Computed values

Compound, Space group, Case, expt., Theory, Volume [Å³/atom]
Ga2PSb, P3m1, -0.5% uniaxial strain along [1-100], -, DFT-PBEsol, 24
Cu₂CdTiS₄, "I-42m, #121", uniaxial strain ε = -1% along [100], -, PET-OMat-S (machine-learned potential), 20
Hf2TaInC, P4/mmm, -, -, hybrid DFT (HSE06), 18
MgCu₄P₂, "P4₂/mnm, #136", -, -, hybrid DFT (HSE06), 14
Ga₅P₃As₂, "Cm, #8", -, -, GFN1-xTB (tight binding), 23
layered hexagonal MgMoN₂, -, +1.5% isotropic strain within the (10-10) plane, "unstrained MgMoN2 (P63/mmc): volume = 9.68 Å³/atom (298 K, diffraction)", DFT-PBEsol, 10
Zr₂TiMo₃N₆, "P312, #149", -, -, PET-OMat-S (machine-learned potential), 11
MnAu₅, "P-62m, #189", -, -, MACE-MPA-0 (machine-learned potential), 18
Sc5Co4Fe, P4/mmm, -, -, DFT (r2SCAN), 16
CdTlAs₃O₆, "R3, #146", -, -, MACE-MPA-0 (machine-learned potential), 21
CaAuSb, P63mc, +1.2% uniaxial strain along [1-100], unstrained CaAuSb (P63/mmc): volume = 23.85 Å³/atom (diffraction), DFT-PBEsol, 24
beta-BeO, -, uniaxial strain ε = +2% along [110], unstrained BeO (P42/mnm): volume = 6.97 Å³/atom (diffraction), hybrid DFT (HSE06), 7
Pt₄ZnGe₂, "P4/mmm, #123", -, -, PET-OMat-S (machine-learned potential), 16
GaAlSb₂, "Pmc2₁, #26", -, -, MS1, 29
Mg₂LaPd₂, "Fmmm, #69", -, -, HSE03, 22
alpha-AuO₂F₆, -, under 1 GPa, AuO2F6 (P-1) at ambient pressure: volume = 13.27 Å³/atom (diffraction), BEEF-vdW, 14
YCu₃Ge, "P4mm, #99", -, -, rev-vdW-DF2, 17
MgCd₂ZnO₄, "R3m, #160", -, -, DFT-PBEsol, 14
BaSiO₃, "R-3m, #166", uniaxial strain ε = -3% along [1-100], -, r2SCAN+D4, 12
chalcopyrite AgInTe₂, -, uniaxial strain ε = +2.25% along [110], unstrained AgInTe2 (I-42d): volume = 33.02 Å³/atom (diffraction), AM05, 34
Hf₂InGa, "Amm2, #38", -, -, N12, 20
Ba4SSe3, Cmmm, -2.4% biaxial strain in the (100) plane, -, DFT-PBEsol, 33
Cd₂Hg₃S₃Se₂, "Imm2, #44", -1.2% isotropic strain within the (001) plane, -, hybrid DFT (HSE06), 27
Li₂NbBiO₆, "R-3, #148", -, -, hybrid DFT (HSE06), 11
Sr₂SbAs₅, "Cm, #8", -, -, r2SCAN+D3(BJ), 27
AlN, F-43m, at 16 GPa, AlN (P63mc) at ambient pressure: volume = 10.43 Å³/atom (diffraction), PET-OMat-S (machine-learned potential), 10
Mo₄W₅, "P-3m1, #164", -, -, EAM (force field), 16
zinc-blende ZnS, F-43m, -, volume = 19.84 Å³/atom (diffraction), DFT-PBEsol, 19
MgGeO₃, "R32, #155", -, "MgGeO3 (C2/c): volume = 10.88 Å³/atom (293 K, diffraction)", rigid-ion Morse (force field), 10
TiRuNiAl, F-43m, -, -, optPBE-vdW, 14
Zn₂ScPd₂, "C2/m, #12", -, -, DFT (LDA), 15
RhAu, "Fddd, #70", -, -, OFR2, 15